Calculated properties

| crystal | symmetry | system | observed | theory | remark | theoretical bandgap energy [eV] |
|---|---|---|---|---|---|---|
| rhombohedral sodium bismuth molybdenum oxide NaBiMoO6 | R3 | - | - | r²SCAN+U | - | 1.04 |
| monoclinic InTeO3Br | P2_1/c | - | - | HSE06+D3 | - | 4.26 |
| monoclinic cesium gadolinium oxide Cs5GdO4 | P2_1 | - | - | DFT (r2SCAN) | - | 2.16 |
| Na3VO4 | P-421c | - | - | hybrid DFT (HSE06) | - | 5.21 |
| Tl2SeO3 | P-3m1 | - | - | r²SCAN+rVV10 | - | 2.57 |
| orthorhombic iridium zinc boride Ir4ZnB3 | Pmmm | - | - | DFT (r2SCAN) | - | 0.00 |
| orthorhombic silver palladium oxide Ag2PdO2 | Immm | - | - | hybrid DFT (HSE06) | - | 1.16 |
| KAgF2 | R-3m | - | - | hybrid DFT (HSE06) | - | 3.74 |
| LiH | Fm-3m | - | - | hybrid DFT (HSE06) | - | 3.97 |
| tetragonal BiYO2Cl2 | P4mm | - | - | hybrid DFT (HSE06) | - | 3.88 |
| wolframite-type indium vanadate | P2/c | - | - | r²SCAN+rVV10 | - | 1.99 |
| AcCuSe2 | P21/c | - | - | hybrid DFT (HSE06) | - | 1.91 |
| trigonal InGeTaO6 | P312 | - | - | DFT (r2SCAN) | - | 3.35 |
| orthorhombic Cd4Te3S | Pmm2 | - | - | hybrid DFT (HSE06) | - | 1.35 |
| rhombohedral CuSr2O2Br | R-3m | - | - | DD-r²SCANH with spin-orbit coupling | - | 5.25 |
| trigonal V6C2N | P-31m | - | - | DFT (r2SCAN) | - | 0.00 |
| orthorhombic intermetallic NdMgSn | Pnma | - | - | DFT (r2SCAN) | 4f levels left out | 0.00 |
| TbNi4Sn | F-43m | - | - | DFT (r2SCAN) | 4f levels left out | 0.00 |
| hexagonal scandium aluminum carbide ScAl3C3 | P6_3/mmc | start: r²SCAN | - | GW (G₀W₀@r²SCAN) | - | 0.98 |
| orthorhombic barium zinc sulfide BaZn2S3 | Cmcm | - | - | DFT (r2SCAN) | - | 2.98 |
| trigonal InHgIO6 | P321 | - | - | HSE06+D3 | - | 1.86 |
| tetragonal STO | I4/mcm | - | band gap 3.22 eV (perovskite, single crystal, 8 K, photoluminescence) | rev-vdW-DF2 | - | 1.94 |
| rock-salt zinc(II) oxide | - | - | ZnO (phase not stated): band gap 3.2 eV (near room temperature) | DFT (r2SCAN) | - | 1.55 |
| HfNI | Pmmn | - | - | evGW0 | - | 3.31 |